Calculated properties

Experiment gives TlCrS2 (phase not stated) a saturation moment per atom of 0.497 μB (powder, 3 K). HSE06+D3 gives TlCrS2 [#160] a maximum local moment m_max of 2.88 Bohr magnetons, a magnetic polarization J of 0.43 T and an energetic preference for ferromagnetism over the lowest-lying alternative ordering of 0.0 meV per magnetic atom.

r2SCAN predicts that Li3Fe3Te2O12 [#1] has a maximum local moment m_max of 3.84 Bohr magnetons, a magnetic polarization J of 0.28 T and an energetic preference for ferromagnetism over the lowest-lying alternative ordering of -116 meV per magnetic atom.

r2SCAN gives Mn2Cu5Zn [P4/mmm] a maximum local moment m_max of 3.84 Bohr magnetons, a magnetic polarization J of 0.93 T, a spin polarization ratio at the Fermi energy (absolute value) of 30 % and an energetic preference for ferromagnetism over the lowest-lying alternative ordering of 16 meV per magnetic atom.

r2SCAN gives NbCrGe [#189] a maximum local moment m_max of 2.68 Bohr magnetons, a magnetic polarization J of 0.59 T, a spin polarization ratio at the Fermi energy (absolute value) of 69 % and an energetic preference for ferromagnetism over the lowest-lying alternative ordering of 93.8 meV per magnetic atom.

r2SCAN+rVV10 gives BiOsO4 [#15] a maximum local moment m_max of 1.11 Bohr magnetons, a magnetic polarization J of 0.00 T and an energetic preference for ferromagnetism over the lowest-lying alternative ordering of -211 meV per magnetic atom.

r2SCAN predicts that LaCo2AsN [#63] has a maximum local moment m_max of 1.43 Bohr magnetons, a magnetic polarization J of 0.00 T, a spin polarization ratio at the Fermi energy (absolute value) of 0.0 % and an energetic preference for ferromagnetism over the lowest-lying alternative ordering of -20 meV per magnetic atom.

r2SCAN gives CoNi2 [#71] a maximum local moment m_max of 2.03 Bohr magnetons, a magnetic polarization J of 1.20 T, a spin polarization ratio at the Fermi energy (absolute value) of 64 % and an energetic preference for ferromagnetism over the lowest-lying alternative ordering of 92 meV per magnetic atom.

r2SCAN gives YNbCo4Sn2 [I41/amd] a maximum local moment m_max of 1.24 Bohr magnetons, a magnetic polarization J of 0.38 T, a spin polarization ratio at the Fermi energy (absolute value) of 99 % and an energetic preference for ferromagnetism over the lowest-lying alternative ordering of 100 meV per magnetic atom.

r2SCAN+rVV10 gives RbFeSBr2 [#63] a maximum local moment m_max of 3.41 Bohr magnetons, a magnetic polarization J of 0.00 T and an energetic preference for ferromagnetism over the lowest-lying alternative ordering of -349 meV per magnetic atom.

As measured, Mn2V2O7 (alpha, triclinic, P-1) has an ordered moment of 5.19 μB (single crystal, for Mn, 4 K, single-crystal neutron diffraction refinement). r2SCAN+U predicts that β-Mn2V2O7 [#12] has a maximum local moment m_max of 4.14 Bohr magnetons, a magnetic polarization J of 0.83 T and an energetic preference for ferromagnetism over the lowest-lying alternative ordering of 1 meV per magnetic atom.

r2SCAN gives LaNb2O6 [#65] (remark: the magnetic order is undecided) a maximum local moment m_max of 0.12 Bohr magnetons, a magnetic polarization J of 0.05 T, a spin polarization ratio at the Fermi energy (absolute value) of 42 % and an energetic preference for ferromagnetism over the lowest-lying alternative ordering of 2 meV per magnetic atom.

r2SCAN gives Ti3Fe13Co4 [#140] a maximum local moment m_max of 3.00 Bohr magnetons, a magnetic polarization J of 1.84 T, a spin polarization ratio at the Fermi energy (absolute value) of 31 % and an energetic preference for ferromagnetism over the lowest-lying alternative ordering of 49 meV per magnetic atom.

r2SCAN predicts that Sc4NiPt [#97] has a maximum local moment m_max of 0.25 Bohr magnetons, a magnetic polarization J of 0.18 T, a spin polarization ratio at the Fermi energy (absolute value) of 34 % and an energetic preference for ferromagnetism over the lowest-lying alternative ordering of 13 meV per magnetic atom.

r2SCAN+U gives Rb2KFeF6 [Fm-3m] (remark: the magnetic order is undecided) a maximum local moment m_max of 4.09 Bohr magnetons, a magnetic polarization J of 0.33 T and an energetic preference for ferromagnetism over the lowest-lying alternative ordering of 0.0 meV per magnetic atom.

r2SCAN+U predicts that NiRhF8 [P-1] has a maximum local moment m_max of 0.99 Bohr magnetons, a magnetic polarization J of 0.10 T and an energetic preference for ferromagnetism over the lowest-lying alternative ordering of -8 meV per magnetic atom.

PBE gives Sr2FeTaO6 [#87] a maximum local moment m_max of 3.79 Bohr magnetons, a magnetic polarization J of 0.00 T and an energetic preference for ferromagnetism over the lowest-lying alternative ordering of -48 meV per magnetic atom.

r2SCAN+U predicts that MnV2O6 [#122] has a maximum local moment m_max of 3.95 Bohr magnetons, a magnetic polarization J of 0.00 T and an energetic preference for ferromagnetism over the lowest-lying alternative ordering of -0.6 meV per magnetic atom.

PBE+U predicts that NiF3 [#148] has a maximum local moment m_max of 1.72 Bohr magnetons, a magnetic polarization J of 0.25 T and an energetic preference for ferromagnetism over the lowest-lying alternative ordering of 207 meV per magnetic atom.

PBEsol gives V2Pb15S3 [#164] a maximum local moment m_max of 1.58 Bohr magnetons, a magnetic polarization J of 0.00 T, a spin polarization ratio at the Fermi energy (absolute value) of 0.0 % and an energetic preference for ferromagnetism over the lowest-lying alternative ordering of -63 meV per magnetic atom.

r2SCAN gives CoTl8O [#166] a maximum local moment m_max of 2.35 Bohr magnetons, a magnetic polarization J of 0.00 T, a spin polarization ratio at the Fermi energy (absolute value) of 0.0 % and an energetic preference for ferromagnetism over the lowest-lying alternative ordering of -35 meV per magnetic atom.

r2SCAN+rVV10 predicts that MnI2·2H2O [Immm] has a maximum local moment m_max of 4.04 Bohr magnetons, a magnetic polarization J of 0.00 T and an energetic preference for ferromagnetism over the lowest-lying alternative ordering of -55.9 meV per magnetic atom.

r2SCAN+U predicts that Fe5Si3O12 [#167] (remark: the magnetic order is undecided) has a maximum local moment m_max of 4.06 Bohr magnetons, a magnetic polarization J of 0.52 T and an energetic preference for ferromagnetism over the lowest-lying alternative ordering of -3 meV per magnetic atom.

r2SCAN+rVV10 gives Cu2Cr4Te3Se3 [#157] a maximum local moment m_max of 3.61 Bohr magnetons, a magnetic polarization J of 0.68 T, a spin polarization ratio at the Fermi energy (absolute value) of 100 % and an energetic preference for ferromagnetism over the lowest-lying alternative ordering of 26 meV per magnetic atom.

r2SCAN+U gives CrVF4 [#14] a maximum local moment m_max of 3.11 Bohr magnetons, a magnetic polarization J of 1.08 T and an energetic preference for ferromagnetism over the lowest-lying alternative ordering of 2 meV per magnetic atom.

r2SCAN gives Sc2Pb [#62] (remark: the magnetic order is undecided) a maximum local moment m_max of 0.21 Bohr magnetons, a magnetic polarization J of 0.00 T, a spin polarization ratio at the Fermi energy (absolute value) of 0.0 % and an energetic preference for ferromagnetism over the lowest-lying alternative ordering of 0.0 meV per magnetic atom.

r2SCAN+U+rVV10 predicts that Ca4FeO5 [#166] has a maximum local moment m_max of 3.53 Bohr magnetons, a magnetic polarization J of 0.00 T and an energetic preference for ferromagnetism over the lowest-lying alternative ordering of -8 meV per magnetic atom.

r2SCAN predicts that Ge [P-6m2] has a maximum local moment m_max of 0.14 Bohr magnetons, a magnetic polarization J of 0.03 T, a spin polarization ratio at the Fermi energy (absolute value) of 20 % and an energetic preference for ferromagnetism over the lowest-lying alternative ordering of 34 meV per magnetic atom.

r2SCAN+U predicts that AgCoF5 [#83] has a maximum local moment m_max of 3.06 Bohr magnetons, a magnetic polarization J of 0.00 T and an energetic preference for ferromagnetism over the lowest-lying alternative ordering of -32 meV per magnetic atom.

r2SCAN+U gives CuCoO(PO4) [#15] a maximum local moment m_max of 2.54 Bohr magnetons, a magnetic polarization J of 0.00 T and an energetic preference for ferromagnetism over the lowest-lying alternative ordering of -25.4 meV per magnetic atom.

r2SCAN+U gives MoO(OH) [R3m] a maximum local moment m_max of 1.76 Bohr magnetons, a magnetic polarization J of 0.00 T and an energetic preference for ferromagnetism over the lowest-lying alternative ordering of -27 meV per magnetic atom.

When MnAu2 (I4/mmm) is measured, the ordered moment is 3.04 μB (tetragonal, for Mn, 290 K) and the saturation moment per atom is 1.16 μB (in a saturating field, field-induced ferromagnetic state, above 20 kOe). r2SCAN gives MnAu2 [#139] a maximum local moment m_max of 4.15 Bohr magnetons, a magnetic polarization J of 0.98 T and a spin polarization ratio at the Fermi energy (absolute value) of 14 %.

r2SCAN+U gives BeMnAlO4 [#14] a maximum local moment m_max of 3.31 Bohr magnetons, a magnetic polarization J of 0.00 T and an energetic preference for ferromagnetism over the lowest-lying alternative ordering of -7.1 meV per magnetic atom.